Formula & Symmetry & Case & Method & Remark & Result & lab value \\
\hline
tetragonal CuGa$_{5}$S$_{8}$ & P$\bar{4}$2m, tetragonal & - & PBEsol & - & wavenumber of the lowest-lying optical phonon at the Brillouin zone centre (negative if imaginary) 71.10 cm⁻¹ & - \\
WO3 & P4/nmm & -4.5% biaxial strain in the (110) plane, other dimensions held & PBEsol & without LO-TO splitting & maximum zone-center phonon frequency (no LO-TO splitting) 1201 cm⁻¹ & - \\
tetragonal CoPtSi$_{4}$ & I4$_{1}$/amd, tetragonal & - & PBE & - & mean density of states in a window of roughly ±0.4 eV centred on E$_{F}$ 0.207 states/eV per atom & - \\
rhombohedral InGaScAlO$_{6}$ & R3, rhombohedral & - & SevenNet-l3i5 (machine-learned potential) & - & formation energy per atom -2.44 eV/atom & - \\
LiNbO3-type MgTiO$_{3}$ & R3c, rhombohedral & - & MACE-MPA-0 (machine-learned potential) & - & Voigt–Reuss–Hill shear modulus 75.70 GPa; Hill-averaged Young's modulus 195.3 GPa; elastic tensor component C$_{11}$ 296.7 GPa; elastic tensor component C$_{12}$ 116.6 GPa; elastic tensor component C$_{13}$ 83.87 GPa; elastic tensor component C$_{33}$ 245.8 GPa & - \\
antifluorite Rb$_{2}$S & Fm$\bar{3}$m, cubic & - & PBEsol & - & ε(0) 6.3 & - \\
orthorhombic HfGeO$_{4}$ & Cmmm, orthorhombic & +3% biaxial strain in the (001) plane, other dimensions held & PBE & - & theoretical energy band gap 1.59 eV & - \\
TaWRe & Amm2 & - & PBEsol & - & formation energy per atom -0.14 eV/atom & - \\
wurtzite-derived ZnSiN$_{2}$ & - & - & PBEsol & - & lattice parameter along the a axis 5.240 Å; b-axis length 6.241 Å; c-axis lattice parameter 5.029 Å; crystal density 4.906 g/cm³; ⟨d$_{NN}$⟩ 1.815 Å; minimum first-shell coordination distance d$_{min}$ of Zn 2.022 Å & a = 5.246, b = 6.28, c = 5.022 Å (powder XRD, on the paper's own axes) \\
cubic BAs & F$\bar{4}$3m, cubic & - & PBE & - & orientationally averaged electronic relative permittivity ε$_{r}$,∞ 9.863 & - \\
monoclinic As$_{2}$Se$_{3}$ & C2/m, monoclinic & +1% uniaxial strain along [001] & PBE+D3(BJ) & doubtful: the k-points may have missed a band edge, or a crossing of bands & directionally averaged hole effective mass (harmonic mean) 0.238 m_0 & - \\
monoclinic Cu$_{2}$GaAlO$_{4}$ & P2/m, monoclinic & on the lattice of Cu2InAlO4 & PBE & doubtful & orientationally averaged electronic relative permittivity ε$_{r}$,∞ 5.482 & - \\
trigonal ZnAl$_{2}$SiO$_{6}$ & P$\bar{3}$m1, trigonal & - & optB88-vdW & - & directionally averaged hole effective mass (harmonic mean) 1.406 m_0 & - \\
rhombohedral MgZn$_{3}$SnO$_{6}$ & R3m, rhombohedral & +0.5% uniaxial strain along [1-100] & PBE & - & lattice parameter along the a axis 3.394 Å; c-axis lattice parameter 40.93 Å; crystal density 5.329 g/cm³; ⟨d$_{NN}$⟩ 2.024 Å; minimum first-shell coordination distance d$_{min}$ of Zn 2.010 Å; longest Zn–X distance (X = first-shell neighbor) 2.285 Å & - \\
GeO2 & I41/amd & - & PBEsol & without LO-TO splitting & maximum zone-center phonon frequency (no LO-TO splitting) 797 cm⁻¹ & GeO2 (rutile-type, P42/mnm): highest zone-centre phonon = 873 cm⁻¹ (300 K, micro-Raman spectroscopy) \\
Ba2TiTaO6 & P4/mmm & - & SCAN & doubtful & maximum atom-resolved spin moment 0.501 Bohr magnetons & - \\
rhombohedral BiMn$_{2}$ScO$_{6}$ & R3, rhombohedral & -2.4% biaxial strain in the (0001) plane, other dimensions held & LDA+U & - & maximum atom-resolved spin moment 4.288 Bohr magnetons; E$_{strain}$ 19.83 meV atom⁻¹; ⟨σ$_{∥}$⟩ (tension positive) -11.97 GPa & - \\
zinc-blende BP & F-43m & - & PBE+D4 & - & theoretical E$_{g}$ (direct) 3.437 eV & BP (F-43m): smallest direct gap = 4.25 eV (film, photo- and electroreflectance) \\
CaH12O6I2 & P321 & - & SevenNet-l3i5 (machine-learned potential) & - & volume 12.6 Å³ per atom & - \\
orthorhombic Fe$_{4}$InAlB$_{4}$ & Cmmm, orthorhombic & - & PET-OMat-S (machine-learned potential) & not the ground state & wavenumber of the lowest-lying optical phonon at the Brillouin zone centre (negative if imaginary) 109.6 cm⁻¹ & - \\
hexagonal K$_{5}$CuS$_{3}$ & P$\bar{6}$2m, hexagonal & - & PBE & - & volume 32.8 Å³ per atom & - \\
rhombohedral NaLiNb$_{2}$O$_{6}$ & R3, rhombohedral & -1.6% uniaxial strain along [0001] & MACE-MPA-0 (machine-learned potential) & - & E$_{strain}$ 1.433 meV atom⁻¹; applied uniaxial stress (σ > 0 for tension) -2.401 GPa & - \\
fluorite-type NiSi$_{2}$ & - & - & MACE-MPA-0 (machine-learned potential) & - & compression modulus 164 GPa & - \\
hexagonal Ni$_{2}$P & - & - & PBEsol & - & volume 10.8 Å³ per atom & volume = 11.17 Å³/atom (diffraction) \\